| crystal | symmetry | case | functional | remark | result | measured |
|---|---|---|---|---|---|---|
| K3SbS3 | R3c | - | PET-OMAD-S (machine-learned potential) | - | Hill shear modulus 10.39 GPa; polycrystalline Young's modulus (Hill) 25.73 GPa; c11 41.38 GPa; c12 15.84 GPa; c13 10.10 GPa; c33 14.96 GPa | - |
| α-cristobalite GeO2 | P41212 | - | r²SCAN | without LO-TO splitting | ω_max(Γ) 948 1/cm | GeO2 (rutile-type, P42/mnm): highest zone-centre phonon = 873 cm⁻¹ (300 K, micro-Raman spectroscopy) |
| CdHgV2O7 | C2 | - | PBEsol | - | average volume per atom 14.3 Å3/atom | - |
| Ag6Cl5I | Cmmm | - | PBEsol | - | formation energy per atom -0.39 eV/atom | - |
| LuNi2B2C | I4/mmm | -1% biaxial strain in the (110) plane | PBE | - | a 3.471 Å; c 10.43 Å; density ρ 8.614 g/cm^3; mean nearest-neighbor separation 1.838 Å; distance from carbon to the closest atom in its first coordination shell 1.487 Å; longest C bond length in the first coordination shell 1.487 Å | unstrained LuNi2B2C (I4/mmm): a = 3.464, c = 10.631 Å (diffraction) |
| AuGa4 intermetallic | Ccce | - | PBE | - | formation energy per atom -0.11 eV/atom | - |
| ordered Sn0.5Si0.5S2 | P3m1 | - | GW (G₀W₀@PBE) | - | calculated E_gap 1.73 eV | - |
| TiMoHf2 | Fm-3m | - | PBE | doubtful | minimum optical phonon frequency ω_min at the Γ point (imaginary modes negative) 81.21 1/cm | - |
| ordered Hf0.6Zr0.4N | R-3m | (0001) in-plane biaxial strain of -2.25% | PBEsol | - | average volume per atom 11.2 Å3/atom | - |
| magnesium cadmium zinc oxide (MgCdZn4O6) | Cm | - | PBE | - | formation energy per atom -1.56 eV/atom | - |
| cubic SrF2 | Fm-3m | - | WC | without LO-TO splitting | ω_max(Γ) 284 1/cm | highest zone-centre phonon = 383 cm⁻¹ (fluorite, 300 K) |
| titanium niobium tantalum carbide (Ti2NbTa2C5) | R3m | -0.75% uniaxial deformation along [0001] | r²SCAN | - | average volume per atom 10.8 Å3/atom | - |
| strontium beryllium sulfide (SrBeS4) | P21/c | - | HSE06@PBE | - | calculated E_gap 2.06 eV | - |
| lanthanum oxide (La2O3) | P6/mmm | - | HSE06@PBE | - | calculated direct band gap 3.468 eV | La2O3 (C-form, Ia-3): optical gap = 5.6 eV (film, onset of strong absorption, UV absorption edge) |
| Sc2InAl3N6 | Amm2 | -2% biaxial strain in the (001) plane | PBE | - | average volume per atom 10.2 Å3/atom | - |
| ordered Sn0.25Si0.75O2 | C2 | ε_biax = +3% in the (001) plane, all other strains zero | rigid-ion Morse (force field) | - | E(ε) − E(0) 2.676 meV/atom; half-trace of the in-plane stress tensor (compression negative) 0.903 GPa | - |
| titanium niobium nitride (Ti3Nb2N5) | R-3m | (10-10) in-plane biaxial strain of -0.8% | PET-OMAD-S (machine-learned potential) | - | E(ε) − E(0) 1.913 meV/atom; half-trace of the in-plane stress tensor (compression negative) -3.946 GPa | - |
| yttrium scandium aluminum nitride (YSc2AlN4) | Pm | - | LAK | - | effective mass of electrons 0.73 m₀ | - |
| PbSiC2 | P-4m2 | - | r²SCAN+rVV10 | - | directional harmonic mean hole mass ⟨1/mh*⟩⁻¹ 0.248 m₀ | - |
| ordered Ge0.5Sn2.5N4 | Pm | - | GLLB-SC | - | effective mass of electrons 0.15 m₀ | - |
| Ga2AlAs2Sb | I-4m2 | - | PBE | - | c44 43.65 GPa; Voigt-Reuss-Hill Poisson ratio ν_VRH 0.242; empirical-model Hv 5.348 GPa; longitudinal sound velocity vl (polycrystalline) 4.691 km/s; S-wave velocity of the polycrystalline material 2.738 km/s; ΘD (elastic) 306.5 K | - |
| tin zinc sulfide (SnZn4S5) | R3m | - | r²SCAN | - | directional harmonic mean hole mass ⟨1/mh*⟩⁻¹ 0.925 m₀ | - |
| La3Al intermetallic | Pm-3m | cell parameters taken from La3In | PBEsol | - | electronic density of states near the Fermi level (within about 0.2 eV) 1.449 states/eV per atom; Fermi-surface average of vF 2.930 10⁵ m/s | - |
| Re2SSe3 | - | sheet | r²SCAN | doubtful | work function 4.27 eV | - |
| titanium niobium chromium nitride (Ti3Nb2Cr3N8) | Pm | - | PBEsol | - | electronic density of states near the Fermi level (within about 0.4 eV) 0.450 states/eV per atom; DOS spin polarization near EF 2.91 %; highest spin moment of any atom 1.828 Bohr magnetons | - |
| ordered Tl2Ge0.5Sn0.5F6 | P-3m1 | - | MACE-MPA-0 (machine-learned potential) | - | minimum optical phonon frequency ω_min at the Γ point (imaginary modes negative) -26.02 1/cm | - |
| ZrSiCSn | P3m1 | - | r²SCAN | - | formation energy per atom 0.54 eV/atom | - |
| ordered TiSi0.5Ge0.5 | P-6m2 | (0001) in-plane biaxial strain of -0.8% | PBEsol | - | average volume per atom 16.8 Å3/atom | - |
| potassium lanthanum titanium oxide (KLaTi2O6) | P4/mmm | - | r²SCAN | - | effective mass of electrons 0.61 m₀ | - |
| VMn2Hf intermetallic | Fm-3m | - | PBEsol | - | c12 109.8 GPa; c44 50.03 GPa; highest spin moment of any atom 0.483 Bohr magnetons; Voigt-Reuss-Hill Poisson ratio ν_VRH 0.332; longitudinal sound velocity vl (polycrystalline) 5.323 km/s; S-wave velocity of the polycrystalline material 2.667 km/s | - |
| Mg14SiBi | Amm2 | (001) in-plane biaxial strain of +0.75% | PBE | - | a 10.30 Å; b-axis length 6.536 Å; c 10.91 Å; density ρ 2.611 g/cm^3; mean nearest-neighbor separation 3.108 Å; distance from magnesium to the closest atom in its first coordination shell 3.037 Å | - |
| zirconium molybdenum nitride (Zr2MoN3) | P-3m1 | (0001) in-plane biaxial strain of +2% | PBEsol | - | average volume per atom 11.3 Å3/atom | - |